rev-vdW-DF2 gives Nb on the Mo site in TiMoSeTe<sub>3</sub> (P3m1) (on 1 of 4 sublattice sites) a lattice constant a of 3.600 Å, a lattice constant c of 13.37 Å, a mean distance from the doped site to its 6 nearest neighbours of 2.780 Å and a change in volume per atom of 0.171 %.
r²SCAN predicts that P on the Se site in ordered Mg<sub>0.5</sub>Hg<sub>0.5</sub>Se<sub>0.5</sub>Te<sub>0.5</sub> (R3m) (on 1 of 7 sublattice sites) has a lattice constant a of 4.398 Å, a lattice constant c of 21.91 Å, a mean distance from the doped site to its 4 nearest neighbours of 2.484 Å and a change in volume per atom of -1.260 %.
r²SCAN gives In on the Si site in ZrSiC<sub>2</sub> (R3m) (on 1 of 7 sublattice sites) a lattice constant a of 3.358 Å, a lattice constant c of 16.89 Å, a mean distance from the doped site to its 4 nearest neighbours of 2.313 Å and a change in volume per atom of 2.950 %.
GGA-PBEsol predicts that HfZr2N3 (P-3m1) has a lattice constant a of 3.204 Å, a lattice constant c of 7.866 Å, a density of 9.571 g/cm³, a mean distance to the nearest neighbour of 2.252 Å and a shortest distance between two atoms of 2.240 Å.
GGA-PBEsol predicts that TaNbN2 (P-6m2) has a lattice constant a of 2.951 Å, a lattice constant c of 5.532 Å, a density of 12.02 g/cm³, a mean distance to the nearest neighbour of 2.192 Å and a shortest distance between two atoms of 2.190 Å.
GGA-PBEsol gives YAl<sub>2</sub>Ge<sub>2</sub> (P-3m1) a lattice constant a of 4.249 Å, a lattice constant c of 6.533 Å, a density of 4.685 g/cm³, a mean distance to the nearest neighbour of 2.621 Å and a shortest distance between two atoms of 2.535 Å. Measurements on YAl2Ge2 (P-3m1) find a = 4.205, c = 6.699 Å (diffraction).
r²SCAN gives N on the O site in yttrium orthoaluminate (R-3c) (doped with 8.33% nitrogen) a lattice constant a of 5.278 Å, a lattice constant c of 12.68 Å, a mean distance from the doped site to its 2 nearest neighbours of 1.935 Å and a change in volume per atom of 1.078 %.
GGA-PBEsol gives Nb substituting for W in SrWO4 (C2/c) (1 in 4) a lattice constant a of 7.669 Å, a lattice constant b of 11.73 Å, a lattice constant c of 5.423 Å, a mean distance from the doped site to its 4 nearest neighbours of 1.860 Å and a change in volume per atom of -0.308 %.
GGA-PBE predicts that Sn2Si4C5Ge (P3m1) has a lattice constant a of 3.380 Å and a lattice constant c of 17.00 Å.
PBE+D3(BJ) gives Mo on the W site in NbWSe<sub>4</sub> (P-6m2) (on 1 of 4 sublattice sites) a lattice constant a of 3.349 Å, a lattice constant c of 12.64 Å, a mean distance from the doped site to its 6 nearest neighbours of 2.546 Å and a change in volume per atom of -0.050 %.
r²SCAN gives MgZn2Te3 (Cm) a lattice constant a of 16.36 Å, a lattice constant b of 4.393 Å, a lattice constant c of 10.52 Å and a β of the conventional cell of 105.9 °.
PBE+D3(BJ) gives Cl on the Se site (site 1 of 2) in Bi<sub>3</sub>Te<sub>2</sub>Se (P3m1) (on 1 of 6 sublattice sites) a lattice constant a of 4.396 Å, a lattice constant c of 23.12 Å, a mean distance from the doped site to its 3 nearest neighbours of 2.991 Å and a change in volume per atom of 1.002 %.